DFT results

We ran LDA on the (11-20) surface of AgCuAl3 (P3m1) (4.2 Å film) and found that its density of states within about 0.2 eV of the Fermi level is 0.369 states/eV per atom. We ran PBEsol on a Ga2AlAs2Sb(11-20) slab (P3m1, No. 156) (4.2-Å-thick slab) and found that its electron affinity is 3.78 eV. When a neutral Si monovacancy (VSi) (site 1 of 3) in carborundum (P3m1, No. 156) (supercell size: 24 atoms) is calculated with r2SCAN (remark: doubtful), the calculated widest gap near the Fermi level is 0.378 eV. Measurements on undoped SiC (4H, P63mc) find a band gap of 3.2 eV (298 K). We ran HSE06+D3(BJ) on a 2D slab of indium(II) sulfide (P-6m2, No. 187) (4-layer slab) and found that its calculated smallest direct gap is 1.910 eV. When bulk InS (orthorhombic, Pnnm) is measured, the smallest direct gap is 2.58 eV (single crystal, 10 K, optical absorption). When N-site C (CN) (next to 3 Nb and 3 Ta) in tantalum niobium nitride TaNb3N4 (P-6m2, No. 187) (1 out of 16) is calculated with PBEsol, the substitution energy is 1.27 eV. When Ga3AlP2As2 (Pm, No. 6) is calculated with PBE (remark: doubtful), the static dielectric constant is 13.3. When the (100) surface of Ga2PAs (C2/m) (13.1 Å film) is calculated with PET-OMat-S (machine-learned potential), the surface energy is 0.83 J/m². We ran PBEsol on the (010) facet of La-Au compound LaAu (Cmcm, No. 63) (22.7-Å-thick slab) and found that its density of states within about 0.2 eV of the Fermi level is 0.869 states/eV per atom. When a neutral Ge-on-Mg antisite in MgGeO3 (C2/m) (30-atom cell, from the pure elements) is calculated with MACE-MPA-0 (machine-learned potential), the formation energy is 4.76 eV. When YCd4SbSO3 (P4mm, No. 99) is calculated with MACE-MPA-0 (machine-learned potential) (remark: doubtful: the cell and its end members may not have kept one structure), the energy of mixing from YCd4SbO4 and YCd4SbS4 in the P4/mmm structure is 55.51 meV/atom. We ran r2SCAN on Ga substituting for Mg (site 1 of 2) in CaMg3H8 (Immm) (1 in 6) (remark: doubtful) and found that its substitution energy is 2.49 eV. We ran r2SCAN on TiO2 (P3221) and found that its lattice constant a is 5.720 Å, its lattice constant c is 6.284 Å, its density is 2.234 g/cm³, its mean distance to the nearest neighbour is 1.812 Å and its mean distance from Ti to its 4 nearest neighbours is 1.812 Å. When TiO2 (rutile, P42/mnm) is measured, the density is 4260 kg/m³ (298 K). We ran PBE0@PBE on a sheet of P2S3 (P-1) (1 layer) and found that its electron affinity is 2.66 eV. When ZnSc2Se4 (Fd-3m) is calculated with SCAN, the calculated band gap is 0.45 eV. Measurements on it find a band gap of 1.35 eV (powder, diffuse reflectance). When a neutral H interstitial defect (H(i)) in Ga4Se3S (P3m1, No. 156) (biaxially strained by +2% in the (0001) plane, supercell of 32 atoms, pure-element chemical potentials) is calculated with PBE+D3(BJ), the formation energy is 1.37 eV. We ran MACE-MPA-0 (machine-learned potential) on ZrSnGeSiO8 (Imm2, No. 44) (remark: doubtful: the cell and its end members may not have kept one structure) and found that its energy of mixing from Sn2GeSiO8 and Zr2GeSiO8 in the Imm2 structure is 15.56 meV/atom.